We ran LDA on B2 CoSi and found that its average volume per atom is 10.1 Å³ per atom.

We ran GGA-PBE on cesium tungsten oxide (CsW2O6) (Fd-3m, no. 227) (ε_biax = +1% in the (001) plane) and found that its average volume per atom is 16.0 Å³ per atom.

When SiSe2 (Ibam) is calculated with PET-MAD-S 1.6+D3(BJ) (machine-learned potential), the average volume per atom is 28.1 Å³ per atom. Measurements on SiSe2 (Ibam) find a volume of 28.25 Å³/atom (diffraction).

We ran GFN1-xTB (tight binding) on ordered Hf0.25Ti0.75O2 (P2/m, no. 10) (ε_biax = -2.4% in the (001) plane) and found that its average volume per atom is 9.5 Å³ per atom.

We ran EAM (force field) on the Ni-Cu compound NiCu (Cmmm, no. 65) (P = 12 GPa) and found that its average volume per atom is 10.7 Å³ per atom.

We ran GGA-PBE on the Fe-Mn compound FeMn3 (Pm-3m, no. 221) (remark: doubtful) and found that its average volume per atom is 10.6 Å³ per atom.

We ran PET-OMAD-S (machine-learned potential) on the Au-Ag-In compound AuAg3In2 (P-6m2, no. 187) and found that its average volume per atom is 18.6 Å³ per atom.

When rock salt LaSb (Fm-3m, no. 225) (P = 1 GPa) is calculated with r²SCAN, the average volume per atom is 34.7 Å³ per atom. As measured, LaSb (Fm-3m) at ambient pressure has a volume of 34.35 Å³/atom (diffraction).

We ran rigid-ion Morse (force field) on rutile GeO2 (P = 10 GPa) and found that its average volume per atom is 9.1 Å³ per atom. Measurements on GeO2 (P42/mnm) at ambient pressure find a volume of 9.26 Å³/atom (diffraction).

We ran PET-OMat-S (machine-learned potential) on ZrTi3O8 (Cm) (+1.6% biaxial strain in the (100) plane) and found that its average volume per atom is 13.2 Å³ per atom.

We ran GGA-PBEsol on LiK3Cs2O2Te (P-4m2, no. 115) and found that its average volume per atom is 31.9 Å³ per atom.

When Si3GeSn2 (Imm2, no. 44) (uniaxial [001] strain of +1.6%) is calculated with r²SCAN, the average volume per atom is 25.1 Å³ per atom.

When potassium manganese sulfide (K2MnS2) (Ibam, no. 72) is calculated with GGA-PBE (remark: not the ground state), the average volume per atom is 27.7 Å³ per atom. Experimentally, it has a volume of 27.06 Å³/atom (diffraction).

When thallium indium phosphide (TlInP2) (R3m, no. 160) is calculated with PBE+D4, the average volume per atom is 26.8 Å³ per atom.

When Ruddlesden–Popper Sn2Ba3O7 is calculated with GGA-PBEsol, the average volume per atom is 15.3 Å³ per atom.

When NbAl (P4/mmm) is calculated with GGA-PBEsol, the average volume per atom is 16.7 Å³ per atom.